DFT results

| crystal | symmetry | system | functional | result | measured |
|---|---|---|---|---|---|
| β-quartz-type aluminum phosphate | - | -1% (0001) biaxial strain | r2SCAN | volume 14.1 Å³/atom | unstrained AlPO4 (P3121): volume 12.86 Å³/atom (diffraction) |
| Mo2WTe6 | C2/m | - | r2SCAN+rVV10 | density of states within about 0.2 eV of the Fermi level 0.525 states/eV per atom | - |